crystal	space group	case	functional	theoretical minimum vertical band gap [eV]	measured
CaMg2H6	P4/mmm	-	PBE0	4.150	-
powellite (calcium molybdate)	-	under biaxial strain of +1% in the (110) plane, other dimensions fixed	r2SCANh	4.821	unstrained CaMoO4 (tetragonal scheelite, I41/a): band gap = 4.5 eV (single crystal, optical absorption)
RbCsSbF₅	Amm2	ε_biax = -1.6% in the (100) plane	DSH	8.604	-
Ga₂AgLiTe₄	I4̄2m	-	HSE06 hybrid DFT	1.087	-
SnCaF₆	P312	P = 8 GPa	HSE06 hybrid DFT	8.197	-
Al₂GaBP₄	R3m	under biaxial strain of +2.4% in the (0001) plane, other dimensions fixed	HSE06 hybrid DFT	1.580	-
Au₂InAsS₄	P1	at the lattice parameters of InAu₂AsSe₄	GW (G0W0 from PBE)	2.256	-
Al₂NP	P3m1	ε_biax = +0.5% in the (0001) plane	vdW-DF2	0.186	-